DFT results

HSE run on CaSnSiO5 [C2/c] finished: calculated minimum direct band gap = 5.43 eV
HSE run on MgZn3Se4 [#215] finished: calculated minimum direct band gap = 2.58 eV, mass density = 4.65 g cm⁻³, energy relative to the most stable decomposition products = 12 meV atom⁻¹
r²SCANh run on GaO [#44] finished: calculated minimum direct band gap = 2.82 eV, calculated band gap including spin-orbit coupling = 2.82 eV, mass density = 4.68 g cm⁻³, energy relative to the most stable decomposition products = 37 meV atom⁻¹
HSE run on Ga4As3P [#215] finished: calculated minimum direct band gap = 1.76 eV, calculated band gap including spin-orbit coupling = 1.66 eV [experimental value: Ga4As3P (alloy, F-43m): band gap 1.72 eV (film, photoluminescence)]
HSE run on LaMoN3 [#15] finished: calculated minimum direct band gap = 3.10 eV
HSE run on NaInW2O8 [#13] finished: calculated minimum direct band gap = 4.87 eV, calculated band gap including spin-orbit coupling = 4.82 eV, mass density = 7.06 g cm⁻³, energy relative to the most stable decomposition products = -6 meV atom⁻¹ [experimental value: density 7.13 g/cm³]
HSE run on Cs2Zr(BO3)2 [R-3m] finished: calculated minimum direct band gap = 5.17 eV
HSE run on chalcopyrite MgGeAs2 finished: calculated minimum direct band gap = 1.51 eV, calculated band gap including spin-orbit coupling = 1.44 eV, mass density = 4.15 g cm⁻³, energy relative to the most stable decomposition products = 8 meV atom⁻¹
HSE run on Zn4In2O7 [P63/mmc] finished: calculated minimum direct band gap = 2.27 eV
HSE run on CuGa5S8 [#111] finished: calculated minimum direct band gap = 2.37 eV
HSE run on CdZn3S4 [#215] finished: calculated minimum direct band gap = 2.88 eV, calculated band gap including spin-orbit coupling = 2.85 eV, mass density = 4.27 g cm⁻³, energy relative to the most stable decomposition products = 16 meV atom⁻¹ [experimental value: Cd0.25Zn0.75S (alloy, P63mc): band gap 3.2 eV (film, optical absorption)]
HSE run on In2GeTe [#122] finished: calculated minimum direct band gap = 0.40 eV, calculated band gap including spin-orbit coupling = 0.22 eV
HSE run on monoclinic AlNbO4 finished: calculated minimum direct band gap = 5.35 eV
HSE run on Na2Se2 [#194] finished: calculated minimum direct band gap = 1.42 eV, calculated band gap including spin-orbit coupling = 1.28 eV
HSE run on Ho6NpO12 [R-3] (remark: 4f levels left out) finished: calculated minimum direct band gap = 3.84 eV, calculated band gap including spin-orbit coupling = 3.48 eV
HSE run on Cu2ZnSiSeS3 [#1] finished: calculated minimum direct band gap = 2.68 eV, calculated band gap including spin-orbit coupling = 2.67 eV
HSE06+D3 run on SiSe2 [P21/c] finished: calculated minimum direct band gap = 3.18 eV, mass density = 4.04 g cm⁻³, energy relative to the most stable decomposition products = 6 meV atom⁻¹ [experimental value: SiSe2 (phase not stated): density 3.665 g/cm³]
HSE run on NdS2 [#14] (remark: 4f levels left out) finished: calculated minimum direct band gap = 1.69 eV
HSE run on YBi2O4Br [#123] finished: calculated minimum direct band gap = 2.82 eV
HSE run on KMgBO3 [#198] finished: calculated minimum direct band gap = 6.37 eV
HSE run on CaAl12O19 [P63/mmc] finished: calculated minimum direct band gap = 6.41 eV
HSE run on Zn4SeS3 [#215] finished: calculated minimum direct band gap = 2.95 eV, mass density = 4.37 g cm⁻³, energy relative to the most stable decomposition products = 8 meV atom⁻¹
HSE run on BaZn2O3 [#36] finished: calculated minimum direct band gap = 3.54 eV, mass density = 5.82 g cm⁻³, energy relative to the most stable decomposition products = 9 meV atom⁻¹
HSE run on rhombohedral CsPbF3 finished: calculated minimum direct band gap = 4.79 eV